Computed values

formula  space group  system  functional  remark  result  measured
Ta4Ti5  I4/mmm, tetragonal  -  HSE  -  density of states within about 0.2 eV of the Fermi level 1.384 states/eV per atom  -
rocksalt InAs  -  -  r2SCAN-L  -  volume 23.3 Å³ per atom  InAs (F-43m): volume 27.79 Å³/atom (diffraction)
Sn2GeC  P-6m2, hexagonal  -  PET-OMAD-S (machine-learned potential)  -  elastic constant C44 12.48 GPa; Poisson's ratio (Hill average) 0.335; longitudinal speed of sound in a polycrystal 3.320 km/s; transverse speed of sound in a polycrystal 1.653 km/s; elastic Debye temperature 195.7 K  -
HfCuPb  Pnma  -1% biaxial strain in the (100) plane  MACE-MPA-0 (machine-learned potential)  doubtful: it relaxed to a cell whose proportions differ from the given one's by over 8%  energy relative to the unstrained cell 2.009 meV/atom; mean in-plane stress, positive in tension -1.636 GPa  -
tetragonal Ni3P  -  -1.2% strain applied along the [001] axis  GGA-PBEsol  -  volume 10.5 Å³ per atom  unstrained Ni3P (I-4): volume 10.98 Å³/atom (diffraction)
Ga2AlP3  Cm, monoclinic  Cm chemical order, 39% hetero-pairs  MS2  doubtful: it includes the strain energy of another functional's geometry  energy relative to the Cm order with 44% unlike pairs -0.067 meV/atom  -
wurtzite ZnSe  -  -1.5% strain applied along the [1-100] axis  MGGAC  -  electron effective mass 0.17 electron masses  unstrained ZnSe (F-43m): electron mass 0.14 m_e (298 K)
MgCd2Sn2Te5  R-3m  -  LDA  doubtful: it includes the strain energy of another functional's geometry  formation energy -0.36 eV per atom  -
Ag2SnSiTe4  P1, triclinic  +3% strain applied along the [010] axis  GGA-PBEsol  -  energy relative to the unstrained cell 1.376 meV/atom; uniaxial stress, positive in tension 0.457 GPa  -
ludlockite PbFe4As10O22  -  (001)-plane biaxial strain: +0.5%  HISS  not the ground state  magnetic moment 0.54 μB per atom  -
GaSe  I4/mmm, tetragonal  -  M06-SX  doubtful  calculated band gap 0.36 eV  GaSe (phase not stated): band gap 2.01 eV
Cu6Hf2TaAs6  P-31m, trigonal  (11-20)-plane biaxial strain: +1.5%  GGA-PBEsol  -  volume 16.6 Å³ per atom  -